DFT results

Calculations on AlInO3 (space group R3c) (constrained to the BiAlO3 lattice) with r²SCAN yield a K0 of 127 GPa.
Calculations on HgAg2GeSeTe3 (space group Ama2) with PET-OMat-S (machine-learned potential) yield a K0 of 38 GPa.
Measurements on PNO (alloy, I-42d) find a bulk modulus of 71 GPa (X-ray diffraction in a diamond anvil cell to 48 GPa). Calculations on PNO (space group Cc) with HSE06 yield a K0 of 55 GPa.
With PET-OMat-S (machine-learned potential), we obtain for TiAl2Pt (space group P4/mmm) a K0 of 141 GPa.
With PBEsol, we obtain for Co3SrB (space group Imma) a K0 of 112 GPa.
With PET-OMat-S (machine-learned potential), we obtain for Ni3PtGe2 (space group P3m1) a K0 of 159 GPa.
With MACE-MPA-0 (machine-learned potential), we obtain for Lu3GeS2 (space group C2/c) a K0 of 87 GPa.
With MACE-MPA-0 (machine-learned potential), we obtain for Mn3Ni5 (space group I4/mmm) a K0 of 159 GPa.
Calculations on ZnPtRuTi (space group F-43m) with MACE-MPA-0 (machine-learned potential) yield a K0 of 228 GPa.
In the lab, HfN (Fm-3m) shows a bulk modulus of 306 GPa (rock salt, from single-crystal elastic constants). With PBEsol, we obtain for rock-salt HfN (space group Fm-3m) a K0 of 294 GPa.
Calculations on Ir2Cr (space group Cmcm) with SevenNet-0 (machine-learned potential) yield a K0 of 296 GPa.
Calculations on Ga2Co4FeMn (space group R-3m) (ordering with R-3m symmetry, 50% of pairs unlike) with MACE-MPA-0 (machine-learned potential) yield a K0 of 177 GPa.
With PBEsol, we obtain for WN2 (space group R-3m) a K0 of 338 GPa.
With PBEsol, we obtain for Pd5TiSi (space group P4/mmm) a K0 of 199 GPa.
With r²SCAN, we obtain for W5Al (space group C2/m) a K0 of 269 GPa.
With PBEsol, we obtain for Ru2MoTi3 (space group P4/mmm) a K0 of 217 GPa.
With r²SCAN, we obtain for ZnAl2SnN4 (space group Pm) a K0 of 178 GPa.
Calculations on Au3Cu3Ag (space group I4mm) with MACE-MPA-0 (machine-learned potential) yield a K0 of 120 GPa.
With SevenNet-0 (machine-learned potential), we obtain for CoFe7 (space group R-3m) a K0 of 93 GPa.
With MACE-MPA-0 (machine-learned potential), we obtain for BaCa3Au6Cu2 (space group R3m) a K0 of 57 GPa.
With MACE-MPA-0 (machine-learned potential), we obtain for TiScP2 (space group R-3m) a K0 of 122 GPa.
With HSE06, we obtain for CuCd2ScTe4 (space group I-42m) (on the lattice of CuCd2GaTe4) a K0 of 53 GPa.
Calculations on CoAgCs2Cl6 (space group P-3m1) with r²SCAN yield a K0 of 11 GPa.
With r²SCAN, we obtain for Li4Au4Ge (space group I4/mmm) a K0 of 65 GPa.